Computed values

BeBr2 in Ibam
functional: HSE06+D3
volume: 25.9 Å3/atom
experiment: volume 26.77 Å³/atom (diffraction)

gillespite (BaFeSi4O10)
functional: vdW-DF3-opt2, Reuss's bound, as under hydrostatic pressure
compression modulus: 81 GPa
experiment: bulk modulus 62 GPa (gillespite I (tetragonal), single crystal, isothermal, static compression)

skutterudite LaOs4Sb12
functional: B3LYP
net spin moment: 0.04 μB per atom

BaNd2CuO5 in P4/mbm
functional: DFT (PBE)
remark: in its own antiferromagnetic order; 4f moments left out
net spin moment: 0.00 μB per atom

EuIr2Si2 in I4/mmm
functional: vdW-DF2
a-axis length: 4.234 Å
lattice constant c: 10.452 Å
experiment: a = 4.074, c = 10.108 Å (diffraction)

Cs2Ag2TiS4 in P42/mcm, no. 132
functional: DFT (PBE)
enthalpy of formation: -1.03 eV/atom

TiCoSn in F-43m
functional: PBE0
spin moment at the Ti site: 0.63 μ_B
spin moment at the Co site: 1.80 μ_B

pyrochlore Sn2Ta2O7
functional: revPBE
enthalpy of formation: -2.06 eV/atom

rock-salt HfC
functional: PBE0
enthalpy of formation: -1.02 eV/atom
experiment: formation enthalpy -54.2 kcal/mol, or -1.18 eV/atom (298 K)

Mg2GeSe4 in Pnma
functional: HSE06 hybrid DFT
calculated minimum direct band gap: 2.59 eV
experiment: band gap 2.02 eV (orthorhombic, single crystal)

rutile SnO2
functional: r²SCAN0
maximum Gamma-point phonon wavenumber with the LO-TO correction: 808 cm-1

WCl4 in C2/m, no. 12
functional: SCAN
net spin moment: 0.00 μB per atom

cubic Y2O3
functional: r2SCAN meta-GGA
volume: 14.9 Å3/atom
experiment: volume 14.87 Å³/atom (diffraction)

TlAgSe2 in P-31m, no. 162
functional: r²SCAN+D4
net spin moment: 0.00 μB per atom

ThRh3 in Pm-3m
functional: BEEF-vdW
a-axis length: 4.153 Å
experiment: a = 4.139 Å (Cu3Au type)

K2AgIn3Se6 in C2/c, on the r2SCAN+rVV10 structure
functional: r²SCAN0
calculated band gap: 3.03 eV

rock-salt PbTe
functional: PET-MAD, Reuss's bound at 300 K, on a structure that the potential relaxed and DFT didn't
compression modulus: 36 GPa
experiment: bulk modulus 39 GPa (cubic, 298 K)

Ga2SnGeS6 in Fdd2, no. 43
functional: OFR2
volume: 23.7 Å3/atom
experiment: volume 23.79 Å³/atom (298 K, diffraction)

chalcopyrite ZnGeAs2 in I-42d
functional: vdW-DF-cx
stiffness matrix element C33: 101 GPa
stiffness matrix element C44: 51.3 GPa
stiffness matrix element C66: 50.4 GPa

hercynite (FeAl2O4)
functional: r2SCAN meta-GGA
spin moment at the Fe site: 3.24 μ_B

NaInSe2 in R-3m
functional: PBE+D3
a-axis length: 3.981 Å
lattice constant c: 20.647 Å
experiment: a = 3.972, c = 20.89 Å (diffraction)

Pd2ZrGa in Fm-3m, no. 225
functional: HSE06+D3
enthalpy of formation: -0.91 eV/atom

low-BaSi2O5
functional: DFT (PBEsol)
remark: of the electrons alone, at long wavelengths
refractive index (RI): 1.68
birefringence δ: 0.0332
experiment: refractive index 1.617 (sanbornite (β, orthorhombic), at 589 nm, single value for biaxial crystal)

rock-salt TiC
functional: r2SCAN meta-GGA
a-axis length: 4.335 Å
experiment: a = 4.328 Å (X-ray diffraction)

rhombohedral LaAlO3
functional: revPBE+D3
a-axis length: 5.371 Å
lattice constant c: 13.091 Å
experiment: a = 3.791 Å (perovskite, 298 K, pseudo-cubic)

TlTaS3 in Pnma, no. 62
functional: r²SCAN-L
calculated minimum direct band gap: 0.73 eV
experiment: optical gap 0.78 eV (at an unstated temperature)

K2EuSiSe5 in P21/c, no. 14
functional: vdW-DF-cx
a-axis length: 11.634 Å
cell parameter along the b axis: 9.752 Å
lattice constant c: 8.780 Å
lattice angle β: 90.72 deg

PbF2 in Fm-3m, no. 225
functional: r²SCAN+D4
remark: without LO-TO splitting
highest Γ-point phonon frequency: 245 cm-1
experiment: highest zone-centre phonon 257 cm⁻¹ (300 K, Raman scattering)

olivine Tm2ZnS4
functional: DFT (PBE)
volume: 23.5 Å3/atom
experiment: volume 23.21 Å³/atom (diffraction)

AgIO3 in Pca21, no. 29
functional: B3LYP
calculated minimum direct band gap: 4.38 eV
experiment: band gap 3.4 eV (approximate value)

CuV2S4 in Fd-3m
functional: DFT (PBEsol)
spin moment at the Cu site: 0.00 μ_B
spin moment at the V site: 0.90 μ_B

rutile ZnF2 in P42/mnm
functional: LAK
calculated band gap: 4.28 eV
experiment: band gap 7.0 eV